{"compound": "Mg2S2SeZn", "space_group": "No. 36", "method": "DD-r2SCANH with spin-orbit coupling", "difference between the lowest direct and fundamental band gaps (E_dir − Eg) in DD-r2SCANH [eV]": 0.00}
{"compound": "MgNi6Si4", "space_group": "No. 187", "method": "r2SCAN", "bulk elastic modulus [GPa]": 180}
{"compound": "ZrTi5C3", "space_group": "C2/m", "system": "dilute Fe solute", "method": "PBEsol", "dilute heat of solution of Fe [eV]": 0.73, "heat of solution of iron at its solubility limit [eV]": 1.63, "Fe impurity relaxation volume Ω_rel [Å³]": 9.4}
{"compound": "Rb2MgGeTe4", "space_group": "I-42m", "system": "neutral Mg vacancy, Mg-rich", "method": "r2SCAN", "formation enthalpy [eV]": 3.52}
{"compound": "AlO6PrTe", "space_group": "No. 163", "method": "r2SCAN", "bulk elastic modulus [GPa]": 156}
{"compound": "In2Ge2O7", "space_group": "Fd-3m", "lab value": "In2Ge2O7 (C2/m): volume = 12.54 Å³/atom (diffraction)", "method": "r2SCAN", "volume per atom [Å^3/atom]": 10.5}
{"compound": "AgPb11Sn4Te16", "space_group": "No. 1", "method": "HSEsol", "E_f [eV per atom]": -0.36}
{"compound": "MnSb2Ti4", "space_group": "No. 140", "system": "(110) surface", "method": "r2SCAN", "work function Φ [eV]": 4.97}
{"compound": "Pd3Te2", "space_group": "No. 72", "method": "r2SCAN", "calculated band gap Eg [eV]": 0.00}
{"compound": "La2ZnTiO6", "space_group": "P21/c", "lab value": "band gap = 3.9 eV (powder, diffuse reflectance)", "method": "HSE06", "calculated band gap Eg [eV]": 4.69}
{"compound": "Te8Tm5", "space_group": "No. 12", "method": "r2SCAN+rVV10", "remark": "4f moments left out", "magnetic moment [μ_B/atom]": 0.00}
{"compound": "Ca3HoPd4", "space_group": "No. 229", "system": "neutral V_Ca center, Ca-rich", "method": "r2SCAN", "formation enthalpy [eV]": 2.39}
{"compound": "GeNi2Sr", "space_group": "No. 194", "method": "r2SCAN+rVV10", "density [g cm⁻³]": 6.14, "E_hull (compound itself excluded from the hull) [meV/atom]": 5, "atomisation energy per atom [eV per atom]": 4.36, "electronic density of states at the Fermi level N(EF) [per eV per atom]": 0.55}
{"compound": "N4Sr4U", "space_group": "No. 12", "method": "r2SCAN+rVV10", "magnetic moment [μ_B/atom]": 0.06}
{"compound": "CrGe2Ni9", "space_group": "No. 123", "method": "r2SCAN", "density [g cm⁻³]": 9.15, "E_hull (compound itself excluded from the hull) [meV/atom]": 17, "atomisation energy per atom [eV per atom]": 4.55, "electronic density of states at the Fermi level N(EF) [per eV per atom]": 0.64}
{"compound": "C3TiV2", "space_group": "No. 12", "method": "r2SCAN", "E_surf for the lowest-energy termination of the most easily formed face in the C-rich limit [J/m^2]": 1.47, "work function Φ for the most stable facet and termination at the C-rich limit [eV]": 4.03}
{"compound": "KSbO3", "space_group": "R-3", "method": "r2SCAN", "energy of the self-trapped hole level above the valence band maximum [eV]": 2.86, "EST(h⁺) [eV]": 1.15}
{"compound": "CuInS4Sn thiospinel", "space_group": "No. 74", "method": "r2SCAN", "formation energy of the most stable exchange antisite pair [eV]": 0.06}
{"compound": "CaO2Zn", "space_group": "No. 62", "method": "r2SCAN", "magnetic moment [μ_B/atom]": 0.00}
{"compound": "Fe4Ge2Y", "space_group": "No. 58", "system": "double counting: fixed, kelvin: 600", "method": "r2SCAN+DMFT at 600 K with a fixed double counting", "minimum of the magnetic-ion character at the VBM and at the CBM (DMFT, 0 if gapless or if the gap is set by a wide band) [%]": 0.00}
{"compound": "Cr7Mo", "space_group": "No. 166", "system": "(10-11) surface", "method": "r2SCAN", "specific surface energy [J/m^2]": 2.59}
{"compound": "Ni3S8", "space_group": "No. 148", "system": "(10-11) surface", "method": "RPBE", "OH adsorption energy (RPBE) [eV]": 0.93, "OOH adsorption energy (RPBE) [eV]": 4.25, "E_ads(OH) − E_ads(OOH) (RPBE) [eV]": -3.321}
{"compound": "Ge6Mn6Zr", "space_group": "No. 191", "method": "RPBE", "remark": "on (0001)", "areal double-layer capacitance Cdl from DFT-RPBE [μF/cm²]": 15.8, "PZC (RPBE) [V]": -0.09}
{"compound": "Bi2Mg2Sr", "space_group": "No. 164", "system": "H_i center", "method": "r2SCAN, against HSE06's band edges", "donor ionization energy [eV]": 0.82, "depth ΔE of the deepest defect level from the closer of Ec and Ev [eV]": 0.25, "acceptor charge transition level referenced to the VBM [eV]": 0.25, "E_f(H_i⁺, EF = E_VBM) [eV]": 1.47}
{"compound": "L12 TaCo3", "space_group": "Pm-3m", "system": "(111) surface", "method": "RPBE", "RPBE ΔE_ads(*H) [eV]": -0.77, "RPBE ΔE_ads(*S) [eV]": -2.682, "RPBE adsorption energy of H relative to that of S [eV]": 1.91}
{"compound": "BCo2Zn", "space_group": "No. 12", "method": "r2SCAN+rVV10", "bulk elastic modulus [GPa]": 197}
{"compound": "FeSn2 (iron distannide)", "space_group": "No. 140", "system": "(110) surface", "method": "r2SCAN", "remark": "on the second side of (110), O next to Fe and Sn, H to Sn", "r2SCAN energy of H2O fragments coadsorbed on neighboring sites [eV]": -0.44}
{"compound": "CuLiO", "space_group": "No. 139", "system": "(001) surface", "method": "the study of adsorption in HSE06 (starting from r2SCAN's structures)", "ΔE_ads(CO) at the HSE06 level [eV]": -0.14}
{"compound": "BaNb7O9", "space_group": "No. 123", "system": "F_i center", "method": "r2SCAN", "binding energy Eb of one inserted F atom [eV]": 1.66, "relaxation volume Ω_rel of an interstitial fluorine atom [Å³]": 3.1, "change in the cell's net magnetic moment due to a single fluorine interstitial [μ_B]": 0.00}
{"compound": "Sr6Cd2O", "space_group": "P21/c", "method": "r2SCAN+rVV10", "calculated band gap Eg [eV]": 0.00}
{"compound": "B36HfSc17", "space_group": "No. 166", "method": "r2SCAN", "density [g cm⁻³]": 4.08, "E_hull (compound itself excluded from the hull) [meV/atom]": 1, "atomisation energy per atom [eV per atom]": 6.43, "electronic density of states at the Fermi level N(EF) [per eV per atom]": 0.30}
{"compound": "Ca23O32ZnZr4", "space_group": "No. 38", "method": "r2SCAN0", "magnetic moment [μ_B/atom]": 0.00}